Simulation summary

## orthorhombic PtRh3 (Cmmm)
DFT (PBEsol) results
electronic density of states near the Fermi level (within about 0.2 eV): 1.466 states/eV per atom
average electron speed at the Fermi level: 4.158 10⁵ m/s
direction-averaged ω_p: 8.924 eV
bulk resistivity × MFP, directional mean: 3.560 10⁻¹⁶ Ω m²

## K2Al2P2S (C2/m)
DFT (PBEsol) results
remark: without LO-TO splitting
highest Γ-point phonon frequency: 442 1/cm

## orthorhombic HfMoTi2N4 (Pmm2)
PET-MAD-S 1.6 (machine-learned potential) results
lowest zone-center optical phonon frequency (negative if imaginary): 167.6 1/cm

## Mg2AsH (R-3m)
HSE06 hybrid DFT results
remark: without LO-TO splitting
highest Γ-point phonon frequency: 673 1/cm

## orthorhombic ordered PtCd0.5Zn0.5 (Pmmm)
SCAN results
formation energy from the elements: -0.5 eV atom⁻¹

## cubic MgTiPtZn (F-43m)
HSE06 hybrid DFT results
bulk modulus: 131 GPa

## orthorhombic B3N2P (Imm2), under biaxial strain of +2.4% in the (100) plane
r2SCANh results
calculated smallest valence-to-conduction band gap at the same k-point: 1.200 eV

## orthorhombic SrIn5Pd2 (Immm)
r2SCAN meta-GGA results
mass density: 7.686 g/cc
average nearest-neighbor distance: 2.772 Å
unit-cell edge length a: 4.367 Å
unit-cell edge length b: 8.020 Å
c: 10.79 Å
average distance d_avg from In to the 2 nearest atoms: 2.746 Å

## ZrAu (Pmma)
DFT (PBEsol) results
average volume per atom: 19 Å^3/atom

## orthorhombic Fe6In5Pb (Immm)
HISS results
electronic density of states near the Fermi level (within about 0.4 eV): 0.288 states/eV per atom
degree of spin polarisation around E_F: -11.56 %
largest atomic spin magnetic moment: 2.919 μB

## rhombohedral CaCsSCl (R3m)
HSE06 hybrid DFT results
calculated band gap: 4.2 eV

## zinc-blende AlAs (F-43m), +1% biaxial strain in the (111) plane
DFT (PBEsol) results
remark: without LO-TO splitting
highest Γ-point phonon frequency: 350 1/cm
lab value: unstrained AlAs (zinc blende, F-43m): highest zone-centre phonon 363 cm⁻¹ (Raman)

## orthorhombic TiNb2TaC4 (Pmmm)
PBEsol+DMFT results
calculated band gap: 0.0 eV

## trigonal RbK3SeSO6 (P3m1)
r2SCAN+D3(BJ) results
remark: doubtful: the cell and its end members may not have kept one structure
ΔE_mix vs. P3m1 K4SeSO6 and P3m1 Rb4SeSO6: 24.77 meV per atom

## trigonal GaBP2 (P3m1), under biaxial strain of -3% in the (0001) plane
DFT-LDA results
average volume per atom: 15 Å^3/atom

## orthorhombic lead(IV) sulfide (Pnnm)
HISS results
calculated band gap: 1.3 eV

## SrMn2Sn2 (I4/mmm)
r2SCAN meta-GGA results
magnetization M: 0.0 Bohr magnetons per atom

## tetragonal GdSnN (P4/nmm), pressurized to 2 GPa
mBEEF results
electronic density of states near the Fermi level (within about 0.2 eV): 0.433 states/eV per atom
degree of spin polarisation around E_F: 18.80 %
largest atomic spin magnetic moment: 6.804 μB

## orthorhombic YTi3 (Cmcm), constrained to the ScTi3 lattice
DFT-LDA results
electronic density of states near the Fermi level (within about 0.2 eV): 0.983 states/eV per atom

## orthorhombic SnPbSi2O8 (Cmm2)
DFT-LDA results
electron effective mass: 0.21 mₑ

## trigonal HfSnS2Se2 (P-3m1), under biaxial strain of -0.5% in the (0001) plane
rev-vdW-DF2 results
ΔE vs. the undeformed cell: 0.586 meV per atom
average in-plane stress (tensile positive): -0.713 GPa

## orthorhombic strontium hafnate (Cmcm), under biaxial strain of +1% in the (001) plane
DFT (PBEsol) results
ΔE vs. the undeformed cell: 2.515 meV per atom
average in-plane stress (tensile positive): 2.990 GPa

## Cd5SnS4Te2 (P3m1), on the lattice of Cd5ZnS4Te2
HISS results
calculated smallest valence-to-conduction band gap at the same k-point: 1.303 eV

## rhombohedral V2GaC (R3m)
r2SCAN meta-GGA results
ρ(300 K): 20 μΩ cm